As measured, Cd4As2I3 (Pa-3) has a volume of 30.46 Å³/atom (diffraction). r²SCAN+rVV10 gives Cd4As2I3 in Pa-3 a volume of 30.6 Å³ per atom.
B3LYP predicts that CuPbAsS3 in Pmn2_1 has a formation energy of -0.40 eV per atom.
optB88-vdW predicts that K2MgC2O6 in R-3m has a volume of 12.0 Å³ per atom.
In experiments on KIO3 (P1), the static permittivity is 10 (293 K, at 100 kHz). HSE06 predicts that rhombohedral KIO3 has a static dielectric constant of 9.1.
Experimentally, KNO3 (Pnma) has a refractive index of 1.335 (at 589 nm, lower of two listed indices) and a size of the birefringence of 0.17 (orthorhombic nitre, at 589 nm). PBE+D3 predicts that KNO3 phase II (remark: of the electrons alone, at long wavelengths) has a refractive index of 1.45 and a birefringence of 0.172.
As measured, BiAgCs2Br6 (Fm-3m) has a smallest direct gap of 2.5 eV (film, optical absorption). LAK gives BiAgCs2Br6 in Fm-3m (r2SCAN+rVV10 optimized structure) a theoretical least direct gap of 2.98 eV.
Measurements on AlAs (F-43m) find a zone-centre TO phonon of 364 cm⁻¹ (zincblende). RPBE gives B3 AlAs a TO phonon at Γ of 340 cm⁻¹.
OFR2 predicts that defect chalcopyrite Ga2CdS4 has a formation energy of -0.76 eV per atom.
Experimentally, YbP (Fm-3m) has a volume of 21.39 Å³/atom (diffraction). r²SCAN+D3 predicts that rocksalt YbP has a volume of 21.6 Å³ per atom.
In the lab, BaV2O5(SeO3) (Pnma) shows a = 13.929, b = 5.379, c = 8.985 Å (296 K, diffraction, on the paper's own axes). r²SCAN+D4 gives BaV2O5(SeO3) in Pnma a lattice constant a of 13.935 Å, a lattice constant b of 5.359 Å and a lattice constant c of 8.954 Å.
In the lab, Fe3Al2Si4 (Cmcm) shows a = 3.669, b = 12.385, c = 10.147 Å (293 K, diffraction, on the paper's own axes). BEEF-vdW gives Fe3Al2Si4 in Cmcm a lattice constant a of 3.652 Å, a lattice constant b of 12.216 Å and a lattice constant c of 10.072 Å.
In the lab, MnS2 (Pa-3) shows a formation enthalpy of -223.8 kJ/mol (hauserite, 298.15 K). r²SCAN+D4 gives hauerite (MnS2) in Pa-3 a formation energy of -0.76 eV per atom.
In experiments on BaI2 (Pnma), the formation enthalpy is -144 kcal/mol, or -2.081 eV/atom (PbCl2 type, 298 K). HSE06 gives orthorhombic BaI2 in Pnma a formation energy of -2.02 eV per atom.
Measurements on LaAu (Pnma) find a = 7.605 Å (single crystal, 295 K, single-crystal X-ray diffraction, on the paper's own axes). r²SCAN predicts that LaAu in Pnma has a lattice constant a of 7.653 Å, a lattice constant b of 4.880 Å and a lattice constant c of 5.924 Å.
PBE gives Co3YB2 in P6/mmm a spin moment of Co of 0.00 μB.
In experiments on AlN (P63mc), the band gap is 6.1 eV. r²SCAN gives wurtzite AlN in P6_3mc a theoretical least direct gap of 4.88 eV.
PBE+D3 predicts that δ-SnCsI3 has a formation energy of -0.97 eV per atom.
Experiment gives MnYO3 (P63cm) a volume of 12.37 Å³/atom (180 K, diffraction). r²SCAN+U predicts that MnYO3 in P6_3cm has a volume of 12.4 Å³ per atom.
Measurements on Sb2Se3 (Pnma) find a highest zone-centre phonon of 213.3 cm⁻¹ (orthorhombic Pbnm, single crystal, Raman spectroscopy). rev-vdW-DF2 predicts that orthorhombic Sb2Se3 in Pnma (remark: without LO-TO splitting) has a highest zone-center phonon of 212 cm⁻¹.
Experiment gives BiTlS2 (R-3m) a = 4.104, c = 21.872 Å (295 K, diffraction). RPBE predicts that BiTlS2 in R-3m has a lattice constant a of 4.209 Å and a lattice constant c of 22.864 Å.
Experimentally, Cd3Cs2Te4 (Ibam) has a = 6.667, b = 13.01, c = 15.39 Å (diffraction, on the paper's own axes). LDA predicts that Cd3Cs2Te4 in Ibam has a lattice constant a of 6.570 Å, a lattice constant b of 12.909 Å and a lattice constant c of 14.993 Å.
BEEF-vdW predicts that Fe4Bi2O9 in Pbam (remark: in its own antiferromagnetic order) has a magnetic moment of 0.00 μB per atom.
When Ti4BaO9 (Pmmn) is measured, the band gap is 3.7 eV. B3LYP predicts that Ti4BaO9 in Pmmn has a theoretical band gap of 4.67 eV.
When GaTe (C2/m) is measured, the formation enthalpy is -78.8 kJ/mol (298 K, calorimetry). r²SCAN0 predicts that alpha-GaTe has a formation energy of -0.52 eV per atom.
Experimentally, Al2O3 (R-3c) has a volume of 8.47 Å³/atom (diffraction). B3LYP predicts that corundum (Al2O3) has a volume of 8.6 Å³ per atom.
B3LYP predicts that GdNO5H2 in P2_1 has a lattice constant a of 6.490 Å, a lattice constant b of 3.771 Å, a lattice constant c of 7.896 Å and a cell angle β of 95.87 degrees.
r²SCAN predicts that CoSb2O6 in P42/mnm has a longitudinal speed of sound of 7.12 km/s, a transverse speed of sound of 3.87 km/s and a Debye temperature of 562 K.
Experimentally, Sb (R-3m) has a bulk modulus of 38.3 GPa (298 K). LDA predicts that rhombohedral Sb in R-3m has a bulk modulus of 48 GPa.
LDA gives Ni12LaB6 in Cmc2_1 a magnetic moment of 0.00 μB per atom.
r²SCAN predicts that hcp CrH (remark: in its own antiferromagnetic order) has a magnetic moment of 0.00 μB per atom.
AM05 gives AlLa in Cmcm a formation energy of -0.40 eV per atom.
Experimentally, ReB4 (P63/mmc) has a = 2.93, c = 10.815 Å (hexagonal, puckered boron layers linked by B2 dumbbells, 300 K, synchrotron powder XRD). rVV10 gives ReB4 in P6_3/mmc a lattice constant a of 2.946 Å and a lattice constant c of 10.875 Å.